First-principles data

crystal  space group  case  method  remark  result  measured
Cu2AlGaO4  Imm2  -0.5% biaxial strain in the (001) plane  r2SCAN  doubtful  directional harmonic mean hole mass ⟨1/mh*⟩⁻¹ 2.160 mₑ  -
CrSeTe  P3m1  -  optB88-vdW  -  volume 24.2 Å3/atom  -
sinoite (N2OSi2)  -  -  PET-OMAD-S (machine-learned potential)  -  volume 12.0 Å3/atom  volume = 11.82 Å³/atom (diffraction)
GeO6SiSn  P1  +2.4% equibiaxial strain in (010)  HSE06@PBE  -  computed minimum direct band gap 4.899 eV  -
Al2C3Zr5  R-3m  uniaxially strained by -2.4% along [0001]  PBEsol  -  lattice parameter a 3.319 Å; cell length c 50.20 Å; volumetric mass density 5.680 g/cm^3; average nearest-neighbor distance ⟨dNN⟩ 2.413 Å; shortest C nearest-neighbour distance 2.239 Å; distance from C to its farthest first-shell neighbor 2.363 Å  -
brucite (H2MgO2)  -  sheared by +6.75% between the [0001] and [1-100] axes  MACE-MPA-0+D3(BJ) (machine-learned potential)  -  elastic strain energy 3.115 meV atom⁻¹; shear stress 1.619 GPa  -
ReSe4W  -  sheet, biaxial strain ε∥ = +3.6%  r2SCAN  -  average nearest-neighbor distance ⟨dNN⟩ 2.533 Å; z_max − z_min of the atomic positions 3.609 Å; shortest Re nearest-neighbour distance 2.509 Å; distance from Re to its farthest first-shell neighbor 2.879 Å  -
Co6Pd14Sb7  R-3  -  PBE  -  ΔEf -0.18 eV/atom  -
AgAl3Co2  P2/m  -  PET-OMat-S (machine-learned potential)  -  ΔEf -0.25 eV/atom  -
Ga3N2P  P3m1  -  r2SCAN  doubtful: it includes the strain energy of another functional's geometry  ΔEf -0.37 eV/atom  -
NbS4W  Cm  uniaxially strained by -3% along [010]  optB88-vdW  -  N(E) within ~0.2 eV of EF 0.520 states/eV per atom; elastic strain energy 11.09 meV atom⁻¹; uniaxial tensile stress (negative in compression) -6.335 GPa  -
FeMnNi9Pt  Amm2  uniaxial ε_[100] = +4.5%, ε⊥ = 0  PBEsol  -  computed E_gap 0.00 eV  -
Be4HgTe5  I-4m2  -  SevenNet-l3i5 (machine-learned potential)  -  volume 25.3 Å3/atom  -
Ba2O6SnTi  Fm-3m  -  PBE  -  volume 13.9 Å3/atom  -
Pb3STe2  I4/mmm  (001) in-plane biaxial strain of +1.6%, no out-of-plane cell relaxation  PBE  doubtful  directional harmonic mean hole mass ⟨1/mh*⟩⁻¹ 0.172 mₑ  -
CaH4Rb2  I4/mmm  -  PBEsol  without LO-TO splitting  highest Γ-point phonon frequency 1177 1/cm  -
Al2Cr2O9Y2  Pbam  -  PBE+U  -  lattice parameter a 7.422 Å; unit-cell parameter b 8.540 Å; cell length c 5.910 Å  -
rutile F2Ni  P42/mnm  -  PBEsol  -  computed E_gap 1.09 eV  band gap = 9.0 eV
ClHg  Pm-3m  -  r²SCAN+D3(BJ)  -  N(E) within ~0.2 eV of EF 0.888 states/eV per atom; average Fermi velocity 3.912 10⁵ m/s; energy difference ΔE with respect to the I4/mmm phase 467.5 meV atom⁻¹  -
MnNi2Cu  Cmmm  -  LDA  -  lattice parameter a 4.978 Å; unit-cell parameter b 6.909 Å; cell length c 2.451 Å; volumetric mass density 9.291 g/cm^3; average nearest-neighbor distance ⟨dNN⟩ 2.451 Å; shortest Mn nearest-neighbour distance 2.451 Å  -
h-MgO  P63/mmc  -  PBE0@PBE  -  computed E_gap 5.71 eV  MgO (Fm-3m): band gap = 7.77 eV (reflectance)
BiFeTe2Zr2  P-4m2  +3% equibiaxial strain in (001)  LDA  -  net magnetization 0.34 Bohr magnetons per atom  -
MnCoPd3Ni3  P-4m2  -0.5% biaxial strain in the (001) plane  PET-OMat-S (machine-learned potential)  -  elastic strain energy 0.440 meV atom⁻¹; average in-plane stress (tensile positive) -1.105 GPa  -
ordered Si0.5Ge0.5  Pmna  -  B3PW91  -  computed E_gap 1.47 eV  Si0.5Ge0.5 (alloy, amorphous): optical gap = 1.43 eV (film, hydrogenated a-Si,Ge:H, about 50 at.% Ge, magnetron sputtered, Tauc plot)
ordered Ba0.5Sr0.5Zr0.5Hf0.5O3  Pmmm  -  PBE0@PBE  -  computed E_gap 5.97 eV  -
ordered PbHf0.5Ti0.5O3  Pmm2  -  PBEsol  -  volume 13.4 Å3/atom  -
LuAgTe2  I4/mcm  -  SevenNet-0 (machine-learned potential)  -  ΔEf -0.57 eV/atom  -
W2Mn3Si  P63/mmc  -  PBEsol  -  lattice parameter a 4.734 Å; cell length c 7.648 Å; volumetric mass density 12.54 g/cm^3; average nearest-neighbor distance ⟨dNN⟩ 2.456 Å; shortest Si nearest-neighbour distance 2.375 Å; distance from Si to its farthest first-shell neighbor 2.375 Å  -
ClINi  -  sheet, biaxial strain ε∥ = -0.5%  PBEsol  -  largest local magnetic moment (spin contribution) 1.313 μB; elastic strain energy 0.471 meV atom⁻¹; mean in-plane 2D stress (positive = tensile) -0.298 N/m  -
Ge2LaPd2  I4/mmm  -  r2SCAN  -  volume 19.5 Å3/atom  -
CoMgO2  Pmn21  -  r2SCAN  not the ground state  largest local magnetic moment (spin contribution) 2.451 μB  -
AuCoSn2Zr2  R3m  -  PW91  -  computed minimum direct band gap 0.960 eV  -